[PET-OMat-S+D3(BJ) (machine-learned potential)] TeBr3 (Cm, #8), at 0.5 GPa (remark: without LO-TO splitting): ω_max(Γ) = 223 cm-1
[PBEsol] Cd4SSe2Te (R3m) (remark: without LO-TO splitting): ω_max(Γ) = 267 cm-1
[SOGGA11] Fe2CoSi (I-4m2): net magnetic moment μ = 1.2 μ_B/atom [observed: Fe2CoSi (F-43m): saturation moment per atom 1.22 μB (polycrystal, 5 K, SQUID magnetometry at 5 T)]
[PBEsol] Na2Sn2O5 (sodium tin oxide) (C2/m, #12): mean atomic volume = 16 Å³ per atom
[HSE06] ordered Zr1.5Hf0.5N (Amm2, #38) (remark: doubtful: it includes the strain energy of another functional's geometry): ΔEf = -1.3 eV/atom
[PET-OMat-S (machine-learned potential)] intermetallic VNi2Al3 (P4/mmm, #123): C44 = 125.5 GPa, Poisson's ratio (Voigt–Reuss–Hill average) = 0.289, isotropic aggregate VP = 6.802 km/s, aggregate shear-wave velocity VS = 3.708 km/s, elastic Debye temperature θD = 526.6 K
[PBEsol] intermetallic RuCu2Ag (F-43m, #216): lowest optical-branch frequency at the BZ center (negative for an imaginary mode) = 150.3 cm-1
[CHGNet 0.3.0 (machine-learned potential)] MgInGa4S8 (magnesium indium gallium sulfide) (F-43m, #216), -2% uniaxial strain along [111]: energy difference ΔE with respect to the unstrained lattice = 1.289 meV per atom, uniaxial stress (tension positive) = -1.000 GPa
[HSE06] hexagonal vanadium disilicide, +2% biaxial strain in the (11-20) plane, other dimensions held (remark: without LO-TO splitting): ω_max(Γ) = 417 cm-1
[HSE12] LaPt2Ge2 (I4/mmm): lowest optical-branch frequency at the BZ center (negative for an imaginary mode) = -55.27 cm-1
[SevenNet-0 (machine-learned potential)] intermetallic Ta3Ga (Pm-3n, #223): isotropic aggregate VP = 4.196 km/s, aggregate shear-wave velocity VS = 1.819 km/s, elastic Debye temperature θD = 235.8 K
[rev-vdW-DF2] ZnSbSe (Pmn21, #31): electronic DOS in a window of about ±0.2 eV centered on the Fermi energy = 0.327 states/eV per atom
[PET-OMat-S+D3(BJ) (machine-learned potential)] ordered LuSBr0.5I0.5 (Pmm2, #25): ΔEf = -2.1 eV/atom
[vdW-DF3-opt1] intermetallic W4Ni3 (P6/mmm, #191): mean atomic volume = 13 Å³ per atom
[HSE06] AgMnO2 (C2/m), +1% biaxial strain in the (100) plane (remark: not the ground state): mean atomic volume = 13 Å³ per atom
[r2SCAN+SOC] ordered TiGe0.25Si1.75 (P4mm, #99), on the lattice of W4GeSi7: calculated electronic band gap = 0.0 eV
[SCAN] Cs2LiAlCl6 (cesium lithium aluminum chloride) (Fm-3m, #225): effective mass of electrons = 0.51 m0
[HSE06] SrIn2Se4 (I422), on the lattice of CaIn2Se4: calculated lowest direct band-gap energy E_dir = 2.784 eV
[HSE06] LaPtIn3 (I4mm), +2% biaxial strain in the (001) plane: lowest optical-branch frequency at the BZ center (negative for an imaginary mode) = 34.00 cm-1
[MACE-MPA-0 (machine-learned potential)] CsNa2RhCl6 (cesium sodium rhodium chloride) (R-3, #148): ΔEf = -1.5 eV/atom
[WC] intermetallic Pd3FeAg2 (P4/mmm, #123): electronic DOS in a window of about ±0.4 eV centered on the Fermi energy = 0.666 states/eV per atom, electron spin polarization in an energy window around EF = -47.30 %, maximum atom-resolved spin moment = 3.182 Bohr magnetons
[r²SCAN] intermetallic PtCuAl2 (Cmme, #67): mean atomic volume = 14 Å³ per atom
[MACE-MPA-0 (machine-learned potential)] ordered Hf1.5Ti0.5CN (P4mm, #99): B0 = 277 GPa
[r²SCAN] Co2NiGe2 (cobalt nickel germanide) (R3m, #160): mass per unit volume = 9.085 g/cm³, average nearest-neighbor distance = 2.350 Å, unit cell dimension a = 3.879 Å, c = 13.54 Å, mean distance between the germanium site and the 14 closest atoms = 2.656 Å